DFT results

the study of doping limits (r2SCAN, against HSE06's band edges) run on sulvanite (VCu₃S₄) finished: n-type doping limit below the conduction-band bottom = -0.07 eV, p-type doping limit above the valence-band top = -0.59 eV, higher doping limit = -0.07 eV
DFT (LDA) run on PdSn2 (I41/acd) finished: formation energy = -0.43 eV/atom; vs expt.: formation enthalpy -150 kJ/mol, or -0.518 eV per atom (at 300 K, by direct drop calorimetry)
DFT (r2SCAN) run on Sc₃Ba₄O₁₀ (I4/mmm) (remark: the magnetic order is undecided) finished: largest atomic moment = 0.34 μB, magnetisation = 0.13 T, size of the spin polarisation at Fermi level = 100 %, lead of parallel spins over the best other order = 4 meV per magnetic atom
r2SCAN+rVV10 run on (010) MoSn₃Hg₄Ag₈Se₁₆ surface (Cm) finished: surface energy = 0.40 J/m2
r2SCAN, against HSE06's band edges run on BaSi₄O₉ (P321), point defect Ba_Si finished: defect's deepest level, from the nearer band edge = 2.21 eV
r2SCAN+U run on FeLiK₂O₃ (Cmme) finished: computed least direct gap = 3.38 eV
an optimally tuned hybrid (PBE-based, with a spin-orbit correction) run on CaRb₂H₄ (I4/mmm) finished: computed excess of the least direct gap over the band gap, by the optimally tuned hybrid = 0.00 eV
r2SCAN+rVV10, harmonic run on NbSe₅ (Cmcm) finished: lowest optical phonon at Γ (negative if imaginary) by r2SCAN = 31 cm⁻¹, highest phonon at Γ without the LO shift by r2SCAN = 327 cm⁻¹, lowest phonon among the waves that double the cell (negative if imaginary) by r2SCAN = -63 cm⁻¹, most imaginary phonon (negative, or 0 if there is none) by r2SCAN = -63 cm⁻¹, top of the phonon spectrum by r2SCAN = 327 cm⁻¹
a fit to the RPA's screening (on r2SCAN's bands) run on β-BeO finished: inverse range of the screening = 1.53 Å⁻¹
r2SCAN+rVV10 run on K₂Ge₂O₅ (C2/c) finished: net magnetic moment = 0.00 μB/atom
DFT (r2SCAN) run on Nb₂TiC₂ (R3̄m), neutral point defect V_C finished: change of the net moment by a vacancy = 0.00 μB
the study of adsorption in HSE06+D4 (starting from r2SCAN's structures) run on (011̄2) B₆As surface (R3̄m) finished: adsorption energy of O by HSE06+D4 = 0.44 eV, adsorption energy of S by HSE06+D4 = -1.82 eV, adsorption energy of O less that of S by HSE06+D4 = 2.255 eV
DFT (r2SCAN) run on W₁₆TaSc₁₅N₄₈ (P1) finished: formation energy = -1.08 eV/atom
DFT (r2SCAN) run on Au₂Pd₅Ta (I4/mmm), point defect Cᵢ finished: binding energy of one added C atom = -1.50 eV, volume that one added C atom takes up = 9.0 Å³, change of the cell's net moment with one C atom added = 0.00 μB
DFT (r2SCAN) run on (112̄0) GaCdPS surface (R3m) finished: ionization energy = 5.76 eV
DFT (r2SCAN) run on Ba₂GeN (P2₁/c) finished: density = 4.90 g/cm³, energy above competing phases = 55 meV/atom, cohesive energy = 3.85 eV/atom
r2SCAN+rVV10 run on Ga₈Sb₇As (F4̄3m) finished: net magnetic moment = 0.00 μB/atom
r2SCAN+rVV10 run on Ag₃PS₄ (Pmn2₁) finished: density = 4.80 g/cm³, energy above competing phases = -16 meV/atom, cohesive energy = 3.42 eV/atom
r2SCAN+rVV10 run on (010) ReY₃C₃ surface (Cmcm) finished: surface energy = 1.48 J/m2
HSE06+D3 run on RbCdCl3 (Pnma) finished: formation energy = -1.74 eV/atom; vs expt.: formation enthalpy -856.3 kJ/mol (by solution calorimetry)
DFT (r2SCAN) run on Co₈MnY₃ (R3̄m) finished: density = 7.38 g/cm³, energy above competing phases = 53 meV/atom, cohesive energy = 4.55 eV/atom, states at Fermi level = 0.83 per eV per atom
DFT (r2SCAN) run on columbite-type V₂MgO₆, point defect Agᵢ finished: change of the cell's net moment with one Ag atom added = 1 μB
DFT (r2SCAN) run on Ag₂Pu (P6/mmm) finished: density = 11.93 g/cm³, energy above competing phases = -155 meV/atom, cohesive energy = 3.16 eV/atom, states at Fermi level = 0.67 per eV per atom
DFT (r2SCAN) run on InCuSeS (I2₁2₁2₁) finished: formation energy = -0.59 eV/atom